Computed values

Crystal & Symmetry & Case & experiment & Method & Remark & Highest phonon wavenumber at q = 0 (without LO–TO splitting) [1/cm] \\
\hline
galena (lead monosulfide) & Fm$\bar{3}$m, #225 & -0.5% [110] uniaxial strain & unstrained PbS (Fm-3m): highest zone-centre phonon 65.04 cm⁻¹ (300 K, zone-centre TO phonon) & LDA & without LO-TO splitting & 84 \\
Zr$_{2}$Te & P6$_{3}$/mmc, #194 & - & - & r2SCAN & without LO-TO splitting & 233 \\
RbNa2Sc3S6 & Cm & on the lattice of RbNa2Sc3Se6 & - & r2SCAN & doubtful: a control may not isolate what it is meant to, or may not be quite as described; without LO-TO splitting & 311 \\
Al$_{2}$InZn$_{2}$ & I4/mmm, #139 & - & - & PET-MAD-S 1.6 (machine-learned potential) & without LO-TO splitting & 310 \\
CuLi$_{5}$ & P4/mmm, #123 & - & - & r2SCAN & without LO-TO splitting & 342 \\
Al$_{2}$Ga$_{2}$N$_{3}$P & P3m1, #156 & external pressure of 5 GPa & - & HSE06 & without LO-TO splitting & 753 \\
AuEuGe & P$\bar{6}$m2, #187 & - & - & PET-OMat-S (machine-learned potential) & doubtful: it relaxed to a cell whose proportions differ from the given one's by over 8%; without LO-TO splitting & 176 \\
HfPd3Au2 & Cmmm & - & - & SevenNet-l3i5 (machine-learned potential) & without LO-TO splitting & 158 \\
chalcopyrite SnMgAs$_{2}$ & - & - & - & PET-OMAD-S (machine-learned potential) & without LO-TO splitting & 280 \\
Zn$_{4}$HgSe$_{2}$Te$_{3}$ & R3m, #160 & +1.2% [11$\bar{2}$0] uniaxial strain & - & Stillinger-Weber (force field) & without LO-TO splitting & 313 \\
Sn4S7Se & R3m & - & - & r2SCAN & without LO-TO splitting & 319 \\
CuNiY & P$\bar{6}$m2, #187 & - & - & HISS & without LO-TO splitting & 229 \\
WCuAl2 & I4/mmm & - & - & HSE06 & without LO-TO splitting & 381 \\
Mg$_{2}$AsP$_{3}$ & C2, #5 & - & - & PBEsol & without LO-TO splitting & 426 \\
RhKSe$_{2}$ & P$\bar{3}$m1, #164 & - & - & PBEsol & without LO-TO splitting & 240 \\
zinc-blende GaSb & F-43m & - & highest zone-centre phonon 225.6 cm⁻¹ (zinc blende, Raman scattering) & PET-OMat-S (machine-learned potential) & without LO-TO splitting & 212 \\